{"formula": "orthorhombic TiInSn", "sg": "Cmcm", "xc": "PET-MAD-S 1.6 (machine-learned potential)", "lowest optical phonon at the zone centre (negative if imaginary) [cm⁻¹]": 54.14}
{"formula": "monoclinic W2TiS5Te", "sg": "Cm", "case": "(001) biaxial strain, ε = +0.5%", "xc": "r2SCAN+D3(BJ)", "volume [Å³/atom]": 19.9}
{"formula": "orthorhombic TiCu3Al", "sg": "Cmcm", "xc": "MACE-MPA-0 (machine-learned potential)", "volume [Å³/atom]": 13.3}
{"formula": "cubic BaTiO3", "sg": "Pm-3m", "xc": "DFT-PBEsol", "calculated band gap [eV]": 1.77, "measured": "band gap = 3.41 eV (thermal gap from high-temperature equilibrium conductivity (above 600 C), conductivity minimum vs PO2)"}
{"formula": "monoclinic ordered In0.3Ga0.3Al0.4P0.6As0.4", "sg": "Cm", "xc": "PET-OMat-S (machine-learned potential)", "elastic Debye temperature [K]": 353.5}
{"formula": "rhombohedral diphosphorus trioxide (P2O3)", "sg": "R3m", "xc": "r2SCAN+rVV10", "calculated band gap [eV]": 4.15}
{"formula": "trigonal CaTiN2O8", "sg": "P-3", "xc": "mBJ", "calculated band gap [eV]": 3.09}
{"formula": "cubic ordered Nb3Al0.5Ga0.5", "sg": "Pm-3", "xc": "mBEEF", "density of states within about 0.2 eV of the Fermi level [states/eV per atom]": 1.335}
{"formula": "TaNbCo2Ag4", "sg": "P-4m2", "xc": "PET-OMat-S (machine-learned potential)", "lowest optical phonon at the zone centre (negative if imaginary) [cm⁻¹]": 77.38}
{"formula": "Ge5STe4", "sg": "R-3m", "xc": "DFT-PBEsol", "remark": "doubtful: the gap is so narrow that the bands may be crossed or inverted", "calculated band gap [eV]": 0.09}
{"formula": "tetragonal ScPt5Sb", "sg": "P4/mmm", "xc": "MACE-MPA-0 (machine-learned potential)", "bulk modulus [GPa]": 176}
{"formula": "orthorhombic ordered Ba2.5Sr0.5Ti2O7", "sg": "Amm2", "case": "under uniaxial strain of +0.5% in the [001] direction", "xc": "rigid-ion Morse (force field)", "energy relative to the unstrained cell [meV/atom]": 0.147, "uniaxial stress, positive in tension [GPa]": 0.657}
{"formula": "C4H4N8", "sg": "P21/c", "xc": "TASK", "remark": "doubtful", "hole mass (harmonic mean over directions) [m_e]": 3.384}
{"formula": "orthorhombic ordered Sc0.2In0.6Al0.2N", "sg": "Imm2", "xc": "hybrid DFT (HSE06)", "lattice constant a [Å]": 3.429, "lattice constant b [Å]": 3.430, "lattice constant c [Å]": 23.99, "density [g/cm³]": 5.724, "mean distance to the nearest neighbour [Å]": 2.074, "shortest distance from N to its first shell of neighbours [Å]": 1.947}
{"formula": "orthorhombic In2CrTeO8", "sg": "Cmmm", "xc": "hybrid DFT (HSE06)", "largest spin moment on one atom [μB]": 2.149}
{"formula": "trigonal TaTiW2Co8", "sg": "P3m1", "xc": "DFT-PBEsol", "bulk modulus [GPa]": 285}
{"formula": "monoclinic KSb", "sg": "P2_1/c", "xc": "revTPSS", "remark": "doubtful: it includes the strain energy of another functional's geometry", "formation energy [eV/atom]": -0.46, "measured": "formation enthalpy = -82.42 kJ/mol, or -0.4271 eV/atom (298.15 K, National Bureau of Standards selected value)"}
{"formula": "trigonal Hf2W7", "sg": "P-3m1", "case": "(0001) biaxial strain, ε = -3%", "xc": "PET-OMAD-S (machine-learned potential)", "energy relative to the unstrained cell [meV/atom]": 31.99, "mean in-plane stress, positive in tension [GPa]": -10.45}
{"formula": "Hg7Cu", "sg": "Cmmm", "xc": "LDA (VWN)", "density of states within about 0.2 eV of the Fermi level [states/eV per atom]": 0.320}
{"formula": "tetragonal Sr2LaSnO", "sg": "P4/mmm", "xc": "SevenNet-0 (machine-learned potential)", "formation energy [eV/atom]": -1.56}
{"formula": "CaSn2S3", "sg": "P-3m1", "case": "at 3 GPa", "xc": "hybrid DFT (HSE06)", "calculated smallest direct gap [eV]": 0.752, "median energy of the optical transitions [eV]": 4.219}
{"formula": "tetragonal potassium bromoplatinate (K2PtBr6)", "sg": "P4/mnc", "xc": "HSE06@PBE", "calculated smallest direct gap [eV]": 2.411}
{"formula": "cubic NbCoNiAl", "sg": "F-43m", "xc": "SOGGA11", "formation energy [eV/atom]": -0.40}
{"formula": "tetragonal Ga7NP6", "sg": "I-4m2", "xc": "PET-MAD-S 1.6+D3(BJ) (machine-learned potential)", "remark": "without LO-TO splitting", "highest zone-center phonon frequency [cm-1]": 506}